Simulation summary

Ti2Ba3O6 (space group I4/mmm), (001) surface by r2SCAN → workfunction 2.00 eV
C36 NbZn2 (space group P63/mmc), (10-13) surface by r2SCAN → surface energy per unit area 2.18 J m-2
AgPSe3 (space group C2/m) by r2SCAN → shear modulus 7 GPa, Young's modulus E 18 GPa
RhMn2 (space group Cmcm), (010) surface by r2SCAN → surface energy per unit area 2.00 J m-2
YFe4B (space group P6/mmm) by r2SCAN → B_0 152 GPa
BeZn4S5 (space group I-4m2) by r2SCAN → calculated density 3.87 g/cc, energy relative to the most stable decomposition products 22 meV atom⁻¹, cohesive energy (E_coh) 3.45 eV/atom
CaGeN (space group C2/m) by r2SCAN → shear modulus 39 GPa, Young's modulus E 98 GPa
silicon pyrophosphate (space group P21/c) by r2SCAN+rVV10 → B_0 193 GPa
κ-Mo4Zr9O3 by r2SCAN → net spin moment 0.00 μB/atom
LiSiON (space group Pca21) by r2SCAN → atomic volume 9.8 Å³/atom
Ca2PF (space group R-3m) by diffusion Monte Carlo on cohesion (with LDA's fixed nodes) → E_coh (DMC) 4.15 eV/atom
rubidium manganate (space group Pnma) by r2SCAN+U → atomic volume 18.4 Å³/atom
yttrium sulfide (space group Pnma) by r2SCAN → atomic volume 21.6 Å³/atom; vs measured: Y2S3 (P21/m): volume 23.57 Å³/atom (293 K, diffraction)
GeI3 (space group R-3), (01-15) surface by r2SCAN+rVV10 → surface energy per unit area 0.12 J m-2
Ti2ZnGa (space group P4/mmm) by r2SCAN → calculated density 6.17 g/cc, energy relative to the most stable decomposition products 11 meV atom⁻¹, cohesive energy (E_coh) 3.84 eV/atom, total DOS at the Fermi energy 0.29 per eV per atom
lithium sulfide (space group P63/mmc) by r2SCAN → shear modulus 19 GPa, Young's modulus E 49 GPa
Ni3CuO6 (space group P1) by r2SCAN → atomic volume 10.2 Å³/atom
AsP (space group R3m) by derived from diffusion Monte Carlo on cohesion (with LDA's fixed nodes) and from the RPA on formation and cohesion (on r2SCAN's orbitals) → amount by which the random phase approximation underestimates the cohesive energy 0.02 eV/atom
Ga2Au3Sr (space group Pnma), no spin by r2SCAN → enthalpy of formation -0.56 eV/atom
Si2ON2 (space group Cmc21) by AFQMC on cohesion (against r2SCAN) → cohesive energy correction ΔE_coh from AFQMC 0.05 eV/atom
AlAsO4·H2O (space group P-1) by r2SCAN → atomic volume 9.2 Å³/atom
ThNiO3 (space group Pnma) by r2SCAN+U → net spin moment 0.00 μB/atom
GaMg2CuS4 (space group I-42m) by r2SCAN+rVV10 → shear modulus 26 GPa, Young's modulus E 70 GPa
Zr2ScN2 (space group Immm) by r2SCAN → net spin moment 0.00 μB/atom